Computed values

inverse spinel magnesium ferrite (space group Imma, no. 74) was studied in r2SCAN+U, where its spin magnetic moment of Fe equals 3.94 Bohr magnetons. In the lab, MgFe2O4 (spinel, Fd-3m) shows an ordered moment of 2.48 μB (for Fe, Fe3+ on octahedral B site, 14 mol% Mg on A sites, neutron diffraction).
Within revPBE, andradite (Ca₃Fe₂Si₃O₁₂) is found to have a spin magnetic moment of Fe of 3.87 Bohr magnetons.
Within BLYP, bcc iron (space group Im3̄m, no. 229) is found to have a spin magnetic moment of Fe of 2.26 Bohr magnetons. As measured, Fe (Im-3m) has an ordered moment of 2.175 μB (α, for Fe, 300 K, spin moment).
ferric oxychloride (space group Pmmn, no. 59) was studied in LDA, where its spin magnetic moment of Fe equals 0.81 Bohr magnetons.
Within r2SCAN0, B20 iron monosilicide is found to have a spin magnetic moment of Fe of 2.33 Bohr magnetons.
Within rVV10, ferric selenite (space group P6₃/m, no. 176) is found to have a spin magnetic moment of Fe of 3.62 Bohr magnetons.
Within vdW-DF3-opt2, kagome Fe₃Sn₂ (space group R3̄m, no. 166) is found to have a spin magnetic moment of Fe of 2.11 Bohr magnetons. Experimentally, Fe3Sn2 (R-3m) has an ordered moment of 2.02 μB (rhombohedral, for Fe, 4.2 K).
LaFe4Sb12 (space group Im-3) was studied in HSE, where its spin magnetic moment of Fe equals 2.15 Bohr magnetons.
magnetite (ferroferric oxide) (space group Fd3̄m, no. 227) was studied in vdW-DF-cx, where its spin magnetic moment of Fe equals 3.35 Bohr magnetons. As measured, it has an ordered moment of 3.82 μB (single crystal, for Fe, 298 K, A (tetrahedral) site, 1.2% Ti, room temperature uncertain).
Within GGA-PBE, hematite (iron(III) oxide) is found to have a spin magnetic moment of Fe of 3.32 Bohr magnetons. Measurements on Fe2O3 (R-3c) find an ordered moment of 4.9 μB (hematite, for Fe, bulk).
Within r²SCAN, marcasite-type FeSe2 (space group Pnnm) is found to have a spin magnetic moment of Fe of 0.00 Bohr magnetons.
tetragonal diiron boride was studied in revPBE+D3, where its spin magnetic moment of Fe equals 1.80 Bohr magnetons. In the lab, it shows an ordered moment of 1.9 μB (tetragonal CuAl2-type, for Fe).
L12 FeNi₃ was studied in LAK, where its spin magnetic moment of Fe equals 3.37 Bohr magnetons and its spin magnetic moment of Ni equals 0.97 Bohr magnetons. In the lab, FeNi3 (Pm-3m) shows an ordered moment of 2.97 μB (Cu3Au type, for Fe, ordered, neutron diffraction) and an ordered moment of 0.62 μB (Cu3Au type, for Ni, ordered, neutron diffraction).
Within LDA, FeTe2O5Br (space group P21/c) (remark: it relaxed far from the starting structure) is found to have a spin magnetic moment of Fe of 3.41 Bohr magnetons. Experiment gives FeTe2O5Br (P21/c) an ordered moment of 4.02 μB (single crystal, for Fe, amplitude of incommensurate modulated moment, combined 1.8 K and 5 K data, neutron diffraction).
iron orthogermanate (space group Fd3̄m, no. 227) was studied in GGA-PBEsol, where its spin magnetic moment of Fe equals 3.34 Bohr magnetons. Experiment gives Fe2GeO4 (Fd-3m) an ordered moment of 4.05 μB (for Fe, the largest amplitude of a modulated moment, at 1.8 K, by neutron diffraction, on a powder).
spinel cadmium ferrite (space group Fd3̄m, no. 227) was studied in r²SCAN, where its spin magnetic moment of Fe equals 3.91 Bohr magnetons.